zinc nickel cobalt oxide ZnNi₂Co₂O₅ (No. 139); r²SCAN+U fit to orders; Curie-Weiss temperature by the fit to orders -244 K
cesium chromium chloride Cs₃Cr₂Cl₉ (No. 160), transition: Néel; r²SCAN+U fit to orders; Curie-Weiss temperature by the fit to orders 0.0 K
lithium iron oxide LiFeO₂ (No. 58), transition: Néel; r²SCAN+U fit to orders; Curie-Weiss temperature by the fit to orders -819 K; magnon bandwidth by the fit to orders 96 meV; magnon speed by the fit to orders 28.8 km/s
manganese gallium selenide MnGa₂Se₄ (No. 82), transition: Néel; r²SCAN+rVV10 fit to orders; Curie-Weiss temperature by the fit to orders -45 K; vs experiment: Curie-Weiss temperature = -23 K (give or take 2, by magnetic susceptibility, on a powder)
CsCoF3 (P63/mmc), transition: Curie; r²SCAN+U fit to orders; Curie-Weiss temperature by the fit to orders 25 K; vs experiment: CsCoF3 (R-3m): Curie-Weiss temperature = -60 K
CoB2O4 (I-4), transition: Néel; r²SCAN+U fit to orders; Curie-Weiss temperature by the fit to orders -19 K
nickel vanadium oxide Ni₃V₂O₈ (No. 166), transition: Curie; r²SCAN+U fit to orders; Curie-Weiss temperature by the fit to orders -11 K; vs experiment: Ni3V2O8 (kagomé staircase, Cmce): Curie-Weiss temperature = -30 K
chromium nitride CrN (No. 166), transition: Néel; r²SCAN fit to orders; Curie-Weiss temperature by the fit to orders -1793 K
tungsten chloride WCl₃ (No. 221), transition: Néel; r²SCAN+U+rVV10 fit to orders; Curie-Weiss temperature by the fit to orders -758 K; magnon bandwidth by the fit to orders 121 meV; magnon speed by the fit to orders 51.8 km/s
barium strontium cobalt oxide BaSrCo₂O₅ (No. 127), transition: Néel; r²SCAN+U fit to orders; Curie-Weiss temperature by the fit to orders -1042 K; magnon bandwidth by the fit to orders 124 meV; magnon speed by the fit to orders 39.1 km/s
Ni₂SeBr₂ (No. 164), transition: Néel; r²SCAN+rVV10 fit to orders; Curie-Weiss temperature by the fit to orders -1026 K; magnon bandwidth by the fit to orders 216 meV; magnon speed by the fit to orders 88.9 km/s
alpha-NaFeO₂ (No. 166), transition: Néel; r²SCAN+U fit to orders; Curie-Weiss temperature by the fit to orders 69 K